Computed values

* Ag2Cu2TiTe4 (I-42m): PET-MAD-S 1.6 (machine-learned potential) lowest Γ-point phonon frequency excluding acoustic modes (imaginary reported as negative) 43.74 cm^-1
* trigonal HgMg3S2Te2 (P3m1): MACE-MPA-0 (machine-learned potential) lowest Γ-point phonon frequency excluding acoustic modes (imaginary reported as negative) 27.28 cm^-1
* rhombohedral Ir4NiSi2 (R-3m), (0001) in-plane biaxial strain of +3%: DFT-PBEsol lowest Γ-point phonon frequency excluding acoustic modes (imaginary reported as negative) 98.47 cm^-1
* tetragonal Ba2CdO6W (I4/m), P = 6 GPa: r²SCAN+D3(BJ)-ATM lowest Γ-point phonon frequency excluding acoustic modes (imaginary reported as negative) 51.40 cm^-1, ⟨ε_∞⟩ 4.484, mean long-wavelength refractive index 2.118, optical anisotropy Δn (n_e − n_o) 0.008
* triclinic Br6PdSe2 (P-1), P = 2 GPa: rVV10 lowest Γ-point phonon frequency excluding acoustic modes (imaginary reported as negative) 44.72 cm^-1
* TiVCo2As2 (P-4m2): PET-OMat-S (machine-learned potential) lowest Γ-point phonon frequency excluding acoustic modes (imaginary reported as negative) 139.0 cm^-1
* tetragonal AgGa2Zr (P4/mmm), P = 6 GPa: DFT-r2SCAN lowest Γ-point phonon frequency excluding acoustic modes (imaginary reported as negative) 100.9 cm^-1
* monoclinic CsNaNb2O6 (Pm): MACE-MPA-0 (machine-learned potential) lowest Γ-point phonon frequency excluding acoustic modes (imaginary reported as negative) 69.76 cm^-1
* D022 MoNi3: DFT-PBEsol lowest Γ-point phonon frequency excluding acoustic modes (imaginary reported as negative) 197.4 cm^-1
* monoclinic NiS4W (P2/c): DFT-PBEsol lowest Γ-point phonon frequency excluding acoustic modes (imaginary reported as negative) 27.84 cm^-1
* LaFeSi3 (I4mm): DFT-HSE06 lowest Γ-point phonon frequency excluding acoustic modes (imaginary reported as negative) 148.0 cm^-1
* trigonal HgMg3STe3 (P3m1): DFT (LDA) lowest Γ-point phonon frequency excluding acoustic modes (imaginary reported as negative) 18.95 cm^-1
* rhombohedral As2Sc3 (R-3m): HISS lowest Γ-point phonon frequency excluding acoustic modes (imaginary reported as negative) 103.4 cm^-1
* Ca2SiO4 (Fddd): DFT-HSE06 lowest Γ-point phonon frequency excluding acoustic modes (imaginary reported as negative) 117.0 cm^-1
* rhombohedral Al2N5Sc3 (R-3m): DFT-HSE06 lowest Γ-point phonon frequency excluding acoustic modes (imaginary reported as negative) 126.5 cm^-1
* orthorhombic P3PdSi2 (Imm2): MACE-MPA-0 (machine-learned potential) lowest Γ-point phonon frequency excluding acoustic modes (imaginary reported as negative) 78.40 cm^-1
* MgSrPdAg (R3m): DFT-PBEsol lowest Γ-point phonon frequency excluding acoustic modes (imaginary reported as negative) 84.87 cm^-1, e-ph resistivity at 300 K (I ∥ ab) 6.480 μΩ-cm, phonon-limited resistivity along the c axis at 300 K 13.65 μΩ-cm, λ_e-ph 0.183, electron mean free path λ (300 K) 20.27 nm
* monoclinic CGeSi3Sn5 (Cm), (001) in-plane biaxial strain of -1.5%: DFT-r2SCAN lowest Γ-point phonon frequency excluding acoustic modes (imaginary reported as negative) 53.48 cm^-1
* trigonal HSbSi (P3m1): rev-vdW-DF2 lowest Γ-point phonon frequency excluding acoustic modes (imaginary reported as negative) 311.9 cm^-1
* FrNiH (Cmcm): DFT-r2SCAN lowest Γ-point phonon frequency excluding acoustic modes (imaginary reported as negative) 38.30 cm^-1
* tetragonal CaHfSb (P4/nmm): DFT-HSE06 lowest Γ-point phonon frequency excluding acoustic modes (imaginary reported as negative) 92.59 cm^-1
* trigonal Cd2Ga2S5 (P-3m1): PET-OMAD-S+D3(BJ) (machine-learned potential) lowest Γ-point phonon frequency excluding acoustic modes (imaginary reported as negative) 38.04 cm^-1
* monoclinic K2RbSc3Se6 (Cm): PET-MAD-S 1.6+D3(BJ) (machine-learned potential) lowest Γ-point phonon frequency excluding acoustic modes (imaginary reported as negative) 80.69 cm^-1
* rhombohedral ILi2LuO6 (R-3), P = 8 GPa: DFT-r2SCAN lowest Γ-point phonon frequency excluding acoustic modes (imaginary reported as negative) 139.3 cm^-1, ⟨ε_∞⟩ 3.511, mean long-wavelength refractive index 1.874, optical anisotropy Δn (n_e − n_o) 0.027
* cubic CaCr4MnSe8 (F-43m), +1% uniaxial deformation along [111], cell otherwise fixed: PET-OMat-S (machine-learned potential) lowest Γ-point phonon frequency excluding acoustic modes (imaginary reported as negative) 74.71 cm^-1
* rhombohedral GaIn3S2Se2 (R3m), P = 1.5 GPa: r²SCAN+D3(BJ) lowest Γ-point phonon frequency excluding acoustic modes (imaginary reported as negative) 25.56 cm^-1
* tetragonal HfN2OTi (I4mm), (110) in-plane biaxial strain of -0.8%: DFT-PBEsol lowest Γ-point phonon frequency excluding acoustic modes (imaginary reported as negative) 169.3 cm^-1
* Cu2ZnSnS4 (I-42m), +1.5% uniaxial strain along [100]: DFT-PBEsol lowest Γ-point phonon frequency excluding acoustic modes (imaginary reported as negative) 72.11 cm^-1, mean κ_lat (T = 300 K) 12.85 W/mK, lattice contribution to the thermal conductivity normal to the c axis at 300 K 13.56 W/mK, phonon thermal conductivity along the c-axis at 300 K 11.43 W/mK, average κ_L at 300 K (isotopically pure) 13.11 W/mK; vs expt.: unstrained Cu2ZnSnS4 (I-42m): thermal conductivity = 3 W/(m K) (300 K, measured total conductivity of a poor electrical conductor)
* Zr5Ni3 (P4/mmm): EAM (force field) lowest Γ-point phonon frequency excluding acoustic modes (imaginary reported as negative) 71.41 cm^-1
* cubic copper(I) tetracyanoborate (P-43m), (001) in-plane biaxial strain of -2.4%: r²SCAN+D4 lowest Γ-point phonon frequency excluding acoustic modes (imaginary reported as negative) 73.24 cm^-1, ⟨ε_∞⟩ 3.159, mean long-wavelength refractive index 1.777, optical anisotropy Δn (n_e − n_o) 0.049
* monoclinic Cd2HgSe4Zn (Cm), (001) in-plane biaxial strain of -1.6%: PET-OMat-S (machine-learned potential) lowest Γ-point phonon frequency excluding acoustic modes (imaginary reported as negative) 23.74 cm^-1
* InAl3Sb2P2 (P3m1), +0.5% uniaxial strain along [1-100]: PET-MAD-S 1.6 (machine-learned potential) lowest Γ-point phonon frequency excluding acoustic modes (imaginary reported as negative) 42.80 cm^-1